compound & space group & case & functional & remark & result & experiment \\
\hline
MoFe3 & P63/mmc & (0001) surface, 8.1 Å film & CHGNet 0.3.0 (machine-learned potential) & - & specific surface energy 1.46 J/m^2 & - \\
Ga2PAs & R3m & Si substituting for P (site 2 of 2), 25% Si & GGA-PBE & - & cell length a 3.980 Å; cell parameter along the c axis 39.34 Å; average bond length at the dopant site (4 nearest neighbors) 2.455 Å; change in cell volume per atom 1.088 % & - \\
wurtzite GaN & P63mc, hexagonal & C replacing N (C_N), substituted fraction x = 1/18 & GGA-PBE & - & cell length a 3.224 Å; cell parameter along the c axis 5.273 Å; average bond length at the dopant site (4 nearest neighbors) 1.979 Å; change in cell volume per atom 0.651 % & - \\
zinc-blende InSb & - & - & GGA-PBE & - & cell length a 6.636 Å; theoretical density 5.378 g/cm³; mean distance to the closest neighbouring atom 2.873 Å; minimum interatomic distance 2.873 Å & a = 6.47 Å (zinc blende, principal phase of zone-levelled In-Sb-Te ingot, X-ray diffraction), density = 5.78 g/cm³ (cubic) \\
calcite-type CMnO3 & - & - & r²SCAN & - & max. atomic spin moment ms 4.563 Bohr magnetons & ordered moment = 5 μB (calcite, for Mn) \\
InAlPSb & Pm & - & PET-MAD-S 1.6 (machine-learned potential) & - & volume per atom 27.3 Å3/atom & - \\
tetragonal Co2NiS4 & I41/amd, tetragonal & Pb replacing Co (Pb_Co), substituted fraction x = 1/8 & DFT-LDA & - & N(E) within ~0.4 eV of EF 0.654 states/eV per atom & - \\
hexagonal InY2 & P63/mmc, hexagonal & - & GGA-PBEsol & - & cell length a 5.327 Å; cell parameter along the c axis 6.647 Å; theoretical density 5.950 g/cm³; mean distance to the closest neighbouring atom 3.158 Å; minimum interatomic distance 3.075 Å & a = 5.36, c = 6.765 Å (powder) \\
rhombohedral GeSi7 & R3, rhombohedral & In replacing Ge (In_Ge), substituted fraction x = 1/4 & r²SCAN & - & N(E) within ~0.4 eV of EF 0.118 states/eV per atom & - \\
cubic BiKTl2 & Fm-3m, cubic & - & PET-MAD-S 1.6 (machine-learned potential) & - & ΔEf -0.24 eV per atom & - \\
(100) orthorhombic GePt2Si surface & Pmn21, orthorhombic & thickness t = 3.6 Å & SevenNet-l3i5 (machine-learned potential) & - & specific surface energy 0.84 J/m^2 & - \\
O2Zr & - & film with its surfaces parallel to the (100) planes, about 10 Å thick, with selenium in place of the outermost oxygen & GGA-PBEsol & - & electron affinity (EA) 5.08 eV & - \\
MoSe4W & - & free-standing 2D crystal & HSE & doubtful: the step to a band edge, which was taken from another method's bands, may not hold here & IP 5.39 eV & - \\
(0001) hexagonal-diamond Ge surface & - & H-terminated 13.2 Å slab & GGA-PBEsol & - & IP 4.22 eV & - \\
4H-S2Sn & - & free-standing 2D crystal, N = 2 layers & PBE+D3(BJ) & - & electron affinity (EA) 5.28 eV & S2Sn (P-3m1): electron affinity = 4.16 eV (single crystal, 300 K, slight surface contamination, possible band bending, XPS and IPES) \\
(10-10) trigonal N3NbTi2 surface & P-3m1, trigonal & thickness t = 5.2 Å & MACE-MPA-0 (machine-learned potential) & - & specific surface energy 2.51 J/m^2 & - \\
rock-salt MgO & - & P replacing O (P_O), substituted fraction x = 1/16 & optB88-vdW & - & total magnetic moment per cell 1 Bohr magnetons; max. atomic spin moment ms 0.482 Bohr magnetons & - \\
trigonal C2SiTi & P3m1, trigonal & vanadium replacing Ti (site 2 of 3), substituted fraction x = 1/12 & GGA-PBE & doubtful: the moment doesn't fit the electron count, so bands are partly filled on this k-mesh & computed widest band gap in the vicinity of the Fermi level 0.947 eV; computed energy gap between occupied and unoccupied states 0.000 eV & - \\
(11-20) rhombohedral As2Ga5P2Sb surface & R3m, rhombohedral & thickness t = 6.1 Å & PBE+D3 & - & electron affinity (EA) 4.70 eV & - \\
Ge2BiSbTe5 & Cm & (010) surface, 9.1 Å film & GGA-PBEsol & - & specific surface energy 0.23 J/m^2 & - \\
rhombohedral KLiO6Ta2 & R3, rhombohedral & neutral K interstitial (K_i), 30-atom cell, μi = μi(pure element) & WC & doubtful: it includes the strain energy of another functional's geometry & formation energy -0.16 eV & - \\
rhombohedral AuMg & R-3m, rhombohedral & - & GGA-PBEsol & - & volume per atom 17.2 Å3/atom & AuMg (Pm-3m): volume = 17.48 Å³/atom (diffraction) \\
monoclinic Fe4Ni & C2/m, monoclinic & - & GGA-PBE & - & ΔEf 0.01 eV per atom & - \\
Na2Ag3Cl5 & C2/m & (010) surface, 5.9 Å film & PBE+D3 & - & computed minimum direct band gap 2.165 eV & - \\
SnBiSbTe4 & R3m & sheet, 1 layer & DFT-LDA & - & IP 5.09 eV & - \\
Y3Ag3Pb2Si & P-62m & - & GGA-PBE & doubtful: the average over energy may be far from the value at the Fermi level itself, and can even change the other way & N(E) within ~0.4 eV of EF 0.254 states/eV per atom & - \\
Ge3Si3N8 & P-6 & In substituting for Si, 1 in 6 & GGA-PBE & - & cell length a 8.059 Å; cell parameter along the c axis 3.076 Å; average bond length at the dopant site (4 nearest neighbors) 2.046 Å; change in cell volume per atom 5.031 % & - \\
Mn2P2As3BrCl2 & Cm & - & r²SCAN+rVV10 & - & N(E) within ~0.4 eV of EF 0.149 states/eV per atom; spin polarisation of the electronic states near the Fermi level 33.28 %; max. atomic spin moment ms 4.223 Bohr magnetons & - \\
monoclinic Mo3Te8Zr & Pm, monoclinic & Bi replacing Te (Bi_Te) (site 3 of 8), substituted fraction x = 1/16 & rVV10 & - & ΔE_sub 0.55 eV & - \\
(010) orthorhombic AgInS2 surface & - & thickness t = 8.2 Å & DFT-LDA & - & IP 6.01 eV & - \\
monoclinic Br2NbSSe & C2/m, monoclinic & - & MACE-MPA-0+D3(BJ) (machine-learned potential) & - & isotropic shear modulus μ (Hill approximation) 20.66 GPa; polycrystalline Young's modulus (Hill) 51.57 GPa; isotropic Poisson ratio (VRH) 0.248 & - \\
(101) CuAl2-type CrSb2 surface & - & thickness t = 4.3 Å & GGA-PBE & - & specific surface energy 0.40 J/m^2 & - \\